Calculated properties

When AgInGa₅ intermetallic in P4/mmm (+2.4% biaxial strain in the (110) plane) is calculated with PET-OMat-S (machine-learned potential) (remark: doubtful: it relaxed to a cell whose proportions differ from the given one's by over 8%), the energy relative to the unstrained structure is 3.747 meV per atom and the half-trace of the in-plane stress tensor (compression negative) is 1.163 GPa.
When lead germanide (PbGe₅) in P2₁/m is calculated with MACE-MPA-0 (machine-learned potential), the V/N is 26.0 Å3/atom.
We ran B3LYP on silver tetrathiophosphate in Pmn2₁ (+6.75% shear strain between [001] and [010]) and found that its computed electronic band gap is 2.59 eV. As measured, unstrained Ag3PS4 (Pmn21) has an optical gap of 2.43 eV (at room temperature, by diffuse reflectance).
We ran DFT-LDA on Ti₃Co₂Au₃ intermetallic in P6̄2m (+1.12% shear strain between [11-20] and [0001]) and found that its D(E) averaged from about 0.2 eV below to about 0.2 eV above E_F is 0.732 states/eV per atom, its energy relative to the unstrained structure is 0.309 meV per atom and its shear stress τ is 0.627 GPa.
We ran PET-OMat-S (machine-learned potential) on AlKSeTe in P222₁ and found that its formation energy is -0.94 eV atom⁻¹.
We ran GGA-PBEsol on vanadium monoselenide in Cmcm (+3% uniaxial strain along [010]) and found that its magnetization M is 0.00 μB per atom.
When Zn₅Hg₂Se₂Te₅ in R3m is calculated with PET-OMat-S (machine-learned potential) (remark: without LO-TO splitting), the top zone-centre optical mode is 203 cm^-1.
We ran PBEsol+DMFT on lithium strontium copper oxide (LiSr₂CuO₄) in P4/mmm and found that its maximum long-time d-shell magnetic moment in the paramagnetic phase is 0.014 μB and its largest instantaneous d-shell magnetic moment is 0.804 μB.
When C₁₀H₈Br₂Cl₂As₂Pt in P1̄ is calculated with HSE06+D3(BJ), the computed electronic band gap is 2.15 eV.
We ran PBEsol+SOC on BaPdSb in P63/mmc (remark: doubtful: it includes the strain energy of another functional's geometry) and found that its formation energy is -0.89 eV atom⁻¹.
When C₄H₁₂Br₄FeAs in F4̄3m (at 2 GPa) is calculated with HSE06+D3, the hole effective mass (harmonic mean over directions) is 0.877 m0 and the largest single-site spin moment (m_max) is 3.929 μB.
We ran HSE on yttrium palladium germanide (YPd₂Ge₂) in P4/nmm and found that its formation energy is -0.92 eV atom⁻¹.
We ran rVV10 on C₂ZnN₂Se₂ in C2/m (at 0.5 GPa) and found that its computed smallest direct gap is 1.747 eV.
We ran GGA-PBEsol on BaPtIrGa2 in I-4m2 and found that its formation energy is -0.60 eV atom⁻¹.
When ZrRhPdCu intermetallic in Pmmm is calculated with r²SCAN, the speed of sound (shear waves, polycrystal) is 2.892 km/s and the θ_D from the mean sound velocity is 389.3 K.
We ran r²SCAN on MAX-phase niobium gallium carbide (+1% uniaxial strain along [0001]) and found that its D(E) averaged from about 0.2 eV below to about 0.2 eV above E_F is 0.413 states/eV per atom, its energy relative to the unstrained structure is 0.845 meV per atom and its stress along the uniaxial loading direction (positive for tension) is 2.006 GPa.
When Cr3Si-type PtNb₃ (-2% biaxial strain in the (110) plane) is calculated with HSE12s, the computed electronic band gap is 0.00 eV. Experiment gives unstrained PtNb3 (A15, Pm-3n) a band gap of 0 eV (a metal, no gap).
We ran GGA-PBEsol on gamma′-Co₃Nb (+0.8% uniaxial strain along [001]) and found that its V/N is 11.6 Å3/atom.
When uranium manganese germanide (UMn₂Ge₂) in I4/mmm (+3.6% biaxial strain in the (001) plane, other dimensions held) is calculated with r²SCAN, the magnetization M is 2.13 μB per atom. Experiment gives unstrained UMn2Ge2 (I4/mmm) a saturation moment per atom of 1.23 μB (single crystal, pulsed-field magnetisation along the easy c axis).
We ran SevenNet-l3i5 (machine-learned potential) on VTaNbN3 in P3m1 and found that its V/N is 10.3 Å3/atom.
We ran HSE on MgBAsO₅ in P3₁21 and found that its computed smallest direct gap is 4.659 eV.
We ran GGA-PBEsol on nickel cadmium zinc selenide (Ni₂CdZn₂Se₅) in I4̄m2 and found that its formation energy is -0.40 eV atom⁻¹.
When zirconium palladium indium phosphide (Zr₂Pd₂InP) in I4̄2d is calculated with mBEEF, the hole effective mass (harmonic mean over directions) is 0.660 m0.
We ran GGA-PBEsol on Ir₄AgGa₃ intermetallic in P4/mmm and found that its V/N is 14.2 Å3/atom.